First-principles data

[PET-OMat-S (machine-learned potential)] VRb₂Br₄I₂ [No. 12] (remark: without LO-TO splitting): ω_max(Γ) = 229 1/cm
[DFT (r2SCAN)] coesite (SiO₂), -0.5% (010) biaxial strain: atomic volume = 11.4 A^3/atom [lab value: unstrained SiO2 (C2/c): volume = 11.39 Å³/atom (diffraction)]
[DFT-PBEsol] In₄HgAs₄Se [No. 160] (remark: without LO-TO splitting): ω_max(Γ) = 219 1/cm
[DFT-PBEsol] VWN₂ [No. 174]: density of states within about 0.4 eV of the Fermi energy = 0.472 states/eV per atom, polycrystalline shear modulus in the Voigt-Reuss-Hill approximation = 251.7 GPa, Hill-averaged Young's modulus = 618.8 GPa, elastic stiffness constant C11 = 711.6 GPa, elastic stiffness constant C12 = 187.7 GPa, elastic stiffness constant C13 = 187.9 GPa
[DFT-PBEsol] NiScLiSi [No. 216]: elastic stiffness constant C44 = 96.59 GPa, ν (Hill average) = 0.222, vL (polycrystal) = 7.176 km/s, speed of sound (shear waves, polycrystal) = 4.289 km/s, Debye temperature from elastic constants = 601.8 K
[DFT (r2SCAN)] ordered Hf₀.₅Zr₀.₅V₅ [No. 12], +1.6% (001) biaxial strain: longest Zr–X distance (X = first-shell neighbor) = 3.133 Å, relative change in the (001) interplanar spacing = -2.124 %
[LAK] SnRuLu [No. 129]: density of states within about 0.2 eV of the Fermi energy = 0.585 states/eV per atom
[DFT-PBEsol] ZnSr₃O₄ [No. 121]: lowest optical-branch frequency at the BZ center (negative for an imaginary mode) = 107.9 1/cm, average electronic part of the relative permittivity = 4.027, static refractive index n(0) averaged over directions = 2.007, Δn (ne − no) = -0.100
[DFT-PBEsol] SnGeSeTe [No. 160]: polycrystalline shear modulus in the Voigt-Reuss-Hill approximation = 29.40 GPa, Hill-averaged Young's modulus = 72.16 GPa, elastic stiffness constant C11 = 95.49 GPa, elastic stiffness constant C12 = 22.27 GPa, elastic stiffness constant C13 = 29.21 GPa
[rev-vdW-DF2] epsilon-SnAg₃: density of states within about 0.2 eV of the Fermi energy = 0.278 states/eV per atom
[MACE-MPA-0 (machine-learned potential)] Mo₂CSi [No. 31]: atomic volume = 12.6 A^3/atom
[hybrid DFT (HSE06)] Ti4PtAg [Cmmm] (remark: doubtful: it relaxed to a cell whose proportions differ from the given one's by over 8%): formation enthalpy = -0.38 eV/atom
[DFT-PBEsol] InPO₄ [No. 65]: bulk modulus = 216 GPa [lab value: InPO4 (Cmcm): bulk modulus = 97 GPa (powder, synchrotron XRD in a diamond anvil cell)]
[HISS] MgBaC₂O₆ [No. 148]: atomic volume = 12.2 A^3/atom [lab value: MgBaC2O6 (R32): volume = 12.21 Å³/atom (diffraction)]
[MACE-MPA-0 (machine-learned potential)] In3BSb4 [I-42m] (remark: without LO-TO splitting): ω_max(Γ) = 405 1/cm
[AM05] SrVF6 [R-3m] (remark: without LO-TO splitting): ω_max(Γ) = 617 1/cm